DFT results

| Compound | Symmetry | System | Functional | Remark | Result | measured |
|---|---|---|---|---|---|---|
| Cu3P2O8 | P-1 | - | r2SCAN | not the ground state | isotropic shear modulus μ (Hill approximation) 48.50 GPa; modulus of elasticity (Hill average) 120.8 GPa; largest atomic spin magnetic moment 0.738 μ_B; VRH Poisson's ratio 0.245; longitudinal wave speed cL in a polycrystal 5.685 km/s; vt (polycrystal) 3.302 km/s | ordered moment 0.68 μB (for Cu) |
| Zr2TaNbGe2 | Immm | - | PET-OMAD-S (machine-learned potential) | - | isotropic shear modulus μ (Hill approximation) 64.89 GPa; modulus of elasticity (Hill average) 168.8 GPa; VRH Poisson's ratio 0.300; longitudinal wave speed cL in a polycrystal 4.988 km/s; vt (polycrystal) 2.664 km/s; Debye temperature from elastic constants 336.8 K | - |
| AlAgGeO₄ | C2 | - | MACE-MPA-0 (machine-learned potential) | - | isotropic shear modulus μ (Hill approximation) 25.99 GPa; modulus of elasticity (Hill average) 68.24 GPa; frequency of the highest optical mode at Γ in the computed cell 863.9 cm⁻¹; relative energy vs. the I4̄ ordering with 100% heteroatomic pairs 16.04 meV/atom; VRH Poisson's ratio 0.313; longitudinal wave speed cL in a polycrystal 4.721 km/s | - |
| MgY2Zn2Cd2 | P-1 | P-1 order with 43% unlike pairs | PET-OMat-S (machine-learned potential) | - | isotropic shear modulus μ (Hill approximation) 19.77 GPa; modulus of elasticity (Hill average) 53.04 GPa; frequency of the highest optical mode at Γ in the computed cell 268.8 cm⁻¹; relative energy E_rel (reference: C2/m ordering) 17.95 meV/atom; VRH Poisson's ratio 0.341; longitudinal wave speed cL in a polycrystal 3.747 km/s | - |
| AuBa₂O₂Br | R3̄m | - | SevenNet-0 (machine-learned potential) | - | isotropic shear modulus μ (Hill approximation) 11.14 GPa; modulus of elasticity (Hill average) 30.82 GPa; elastic stiffness constant C11 70.99 GPa; elastic stiffness constant C12 36.26 GPa; elastic stiffness constant C13 29.11 GPa; elastic stiffness constant C33 67.31 GPa | - |
| Zn₂AgNaF₆ | P4/mmm | - | PET-MAD-S 1.6 (machine-learned potential) | - | isotropic shear modulus μ (Hill approximation) 31.68 GPa; modulus of elasticity (Hill average) 85.03 GPa; elastic stiffness constant C11 152.3 GPa; elastic stiffness constant C12 58.82 GPa; elastic stiffness constant C13 57.50 GPa; elastic stiffness constant C33 154.8 GPa | - |
| InAl5As4Sb2 | P3m1 | - | SOGGA | - | isotropic shear modulus μ (Hill approximation) 27.59 GPa; modulus of elasticity (Hill average) 72.06 GPa; elastic stiffness constant C11 99.05 GPa; elastic stiffness constant C12 46.02 GPa; elastic stiffness constant C13 36.05 GPa; elastic stiffness constant C33 123.7 GPa | - |
| GaAlMg₅Ca | C2/c | - | PET-MAD-S 1.6 (machine-learned potential) | - | isotropic shear modulus μ (Hill approximation) 21.07 GPa; modulus of elasticity (Hill average) 53.44 GPa; VRH Poisson's ratio 0.268; longitudinal wave speed cL in a polycrystal 5.419 km/s; vt (polycrystal) 3.050 km/s; Debye temperature from elastic constants 351.9 K | - |